Computed values

orthorhombic BaPdAs2 (Cmcm) | optPBE-vdW | V/N: 24.4 A^3/atom
AgCuHgGeSe4 (I-4), -0.5% biaxial strain in the (100) plane | PET-MAD-S 1.6+D3(BJ) (machine-learned potential) | V/N: 24.3 A^3/atom
delafossite CuInO2 (R-3m), -0.75% uniaxial strain along [11-20] | HISS | calculated minimum vertical band gap: 3.697 eV | E_strained − E_unstrained: 0.389 meV/atom | uniaxial stress (+ tensile, − compressive): -1.246 GPa
tetragonal Ag2WSe4 (I-42m) | LDA | V/N: 24.7 A^3/atom
tetragonal Na3LiTe2 (P-4m2) | BEEF-vdW (remark: doubtful: the result may have an error that comes from the set-up or the analysis) | frequency of the lowest Γ-point optical mode (negative values denote imaginary frequencies): 55.62 cm-1
tetragonal HfMoCu (P4/nmm) | HSE | heat of formation: -0.14 eV per atom
CaTlInCl4 (Cm) | r2SCAN+rVV10+SOC | calculated band gap: 3.10 eV
3R-niobium disulphide, [11-20], [0001] shear strain component = +4.5% | rVV10 | frequency of the lowest Γ-point optical mode (negative values denote imaginary frequencies): 200.5 cm-1
rhombohedral AgTaCl6 (R-3) | GGA-PBEsol | static dielectric constant ε_0: 12.3
monoclinic Rb4HCl2Br (P2/m), -1% [100] uniaxial strain | r²SCAN | V/N: 36.0 A^3/atom
KCaBr3 (R-3) | MS-PBEl | V/N: 39.1 A^3/atom
CaMn2NP (Cmcm) | r²SCAN (remark: doubtful) | heat of formation: -0.82 eV per atom
monoclinic Cs2SrPb2Se4 (C2/m), under biaxial strain of -1.5% in the (001) plane | GGA-PBEsol (remark: doubtful) | mean electronic dielectric constant ε_∞: 6.421 | long-wavelength index of refraction (isotropic average): 2.534
tetragonal CaNi3B (P4mm) | optPBE-vdW | heat of formation: -0.27 eV per atom
monoclinic tetrafluoroethene (C2F4) (P21/c), P = 2 GPa | HSE06+D3 | cell parameter a: 4.339 Å | b lattice parameter: 5.866 Å | c-axis length: 6.096 Å | mass per unit volume: 2.436 g/cc | average distance from each atom to its closest neighbor: 1.315 Å | shortest F–neighbor distance in the first coordination shell: 1.316 Å
atokite (Pd3Sn) | LDA (VWN) | calculated band gap: 0.00 eV
trigonal GeSi5C5Sn (P3m1), under biaxial strain of +1.6% in the (0001) plane, other dimensions fixed | PET-MAD-S 1.6 (machine-learned potential) (remark: without LO-TO splitting) | ω_max(Γ): 892 cm-1
tetragonal CdZnGa6 (P4/mmm) | r2SCAN+D3(BJ) | N(E) within ~0.2 eV of E_F: 0.337 states/eV per atom
trigonal In4N2PSb (P3m1) | LDA | frequency of the lowest Γ-point optical mode (negative values denote imaginary frequencies): 24.86 cm-1
Ga5AlSb6 (P31m) | HSE (remark: doubtful: it includes the strain energy of another functional's geometry) | heat of formation: -0.25 eV per atom
rhombohedral Cd3Zn2S4Se (R3m), -1.5% strain along the [11-20] axis, no transverse cell relaxation | r2SCAN+D3(BJ)-ATM | E_strained − E_unstrained: 1.557 meV/atom | uniaxial stress (+ tensile, − compressive): -1.444 GPa
rhombohedral GaIn4As3P2 (R3m) | MS2 (remark: doubtful: the gap is so narrow that the bands may be crossed or inverted) | calculated band gap: 0.12 eV
tetragonal ferrous sulfide (FeS) (P4/nmm), -2% [100] uniaxial strain | LDA | V/N: 14.9 A^3/atom; vs experimental value: unstrained FeS (P4/nmm): volume = 16.98 Å³/atom (diffraction)
Sn3Pb (Pm-3m) | GGA-PBEsol | V/N: 27.4 A^3/atom
MnPt (Pmma) | optB88-vdW | net magnetic moment μ: 0.00 μB/atom
tetragonal Mg3CuAg2 (P4/mmm) | r²SCAN | phonon contribution to the basal-plane electrical resistivity at room temperature: 4.002 micro-ohm cm | e-ph resistivity at room temperature (I ∥ c): 4.371 micro-ohm cm | electron-phonon coupling constant λ: 0.245 | average distance an electron travels between collisions at room temperature: 23.80 nm
hexagonal tantalum diboride | WC | N(E) within ~0.4 eV of E_F: 0.339 states/eV per atom
orthorhombic KAgCu2Br4 (I222) | r²SCAN | mass per unit volume: 4.313 g/cc | average distance from each atom to its closest neighbor: 2.475 Å | cell parameter a: 7.027 Å | b lattice parameter: 7.944 Å | Ag-site bond length averaged over the 4 nearest neighbours: 2.728 Å
MgIn2Se3S (P1) | GGA-PBEsol | longitudinal wave speed c_L in a polycrystal: 3.268 km/s | polycrystalline shear wave velocity: 1.815 km/s | elastic-constant Debye temperature T_D: 200.3 K
monoclinic WMo2S4Te2 (Cm), +2% [010] uniaxial strain | rVV10 | cell parameter a: 13.32 Å | b lattice parameter: 3.405 Å | c-axis length: 10.28 Å | mass per unit volume: 6.541 g/cc | average distance from each atom to its closest neighbor: 2.498 Å | shortest S–neighbor distance in the first coordination shell: 2.410 Å
rhombohedral CdHgSeTe (R3m) | GGA-PBEsol | elastic constant C44: 12.16 GPa | Hill-averaged Poisson ratio: 0.360 | longitudinal wave speed c_L in a polycrystal: 3.075 km/s | polycrystalline shear wave velocity: 1.438 km/s | elastic-constant Debye temperature T_D: 152.7 K
hexagonal Lu2ZnC (P63/mmc) | r2SCAN+SOC (remark: doubtful: it includes the strain energy of another functional's geometry) | heat of formation: -0.39 eV per atom